According to LDA, K2PtBr4 in P4/mmm (+2% biaxial strain in the (001) plane, other dimensions held) has a calculated direct gap E_g,dir of 1.312 eV.

At the B3LYP level, InAl2As3 in I-4m2 (using the InAl2Sb3 cell parameters) shows a calculated direct gap E_g,dir of 0.458 eV.

At the HSE level, BN in Fmm2 shows a calculated direct gap E_g,dir of 5.911 eV. Measurements on BN (hexagonal (layered), P63/mmc) find a smallest direct gap of 6.42 eV (film, 300 K, photocurrent excitation spectroscopy).

At the GW (G0W0 from PBE) level, BeTe in F-43m (+3.6% biaxial strain in the (110) plane, other dimensions held) shows a calculated direct gap E_g,dir of 4.187 eV. When unstrained BeTe (F-43m) is measured, the smallest direct gap is 4.1 eV (298 K).

According to PBE0@PBE, CuAu-ordered Ga2PAs has a calculated direct gap E_g,dir of 2.606 eV. Experiment gives GaP0.5As0.5 (alloy, F-43m) a smallest direct gap of 2.04 eV (polycrystal, 1e+17 carriers per cm³, 300 K, electroreflectance).

At the GW (G0W0 from PBE) level, LaAlO3 in P-6m2 shows a calculated direct gap E_g,dir of 3.806 eV. In the lab, LaAlO3 (R-3c) shows a band gap of 5.6 eV (single crystal, optical measurement).

At the rSCAN level, antifluorite Na2Se (-3% strain applied along the [001] axis) shows a calculated direct gap E_g,dir of 2.615 eV.

According to HSE06@PBE, SiSe2 in P41212 has a calculated direct gap E_g,dir of 2.952 eV.

At the LDA level, GaAl2BN4 in I-42m shows a calculated direct gap E_g,dir of 3.010 eV.

At the GW (G0W0 from PBE) level, ZnSiN2 in R3m (+1.5% equibiaxial strain in (0001)) shows a calculated direct gap E_g,dir of 1.750 eV.

According to r²SCAN, InAl2SbAs2 in I-4m2 has a calculated direct gap E_g,dir of 1.104 eV.

According to HSE03, TiPdGe in F-43m (at a pressure of 5 GPa) has a calculated direct gap E_g,dir of 1.941 eV.

At the PBE+D3(BJ) level, InGaN2 in R3m (-1.5% uniaxial strain along [0001]) shows a calculated direct gap E_g,dir of 0.313 eV. Experimentally, In0.5Ga0.5N (alloy, wurtzite, P63mc) has a band gap of 1.75 eV (film, 295 K, optical absorption).

According to GGA-PBEsol, wurtzite BeO in P63mc (at a pressure of 3 GPa) has a calculated direct gap E_g,dir of 7.610 eV. In experiments on BeO (P63mc) at ambient pressure, the band gap is 10.59 eV (ground-state structure, not zinc-blende).

At the GGA-PBE level, Bi2O2Se in I4/mmm (+1.5% equibiaxial strain in (001)) shows a calculated direct gap E_g,dir of 1.299 eV.

According to WC, wurtzite GaN in P63mc (at a pressure of 4 GPa) has a calculated direct gap E_g,dir of 2.007 eV. As measured, GaN (2H, P63mc) at ambient pressure has a band gap of 3.4 eV.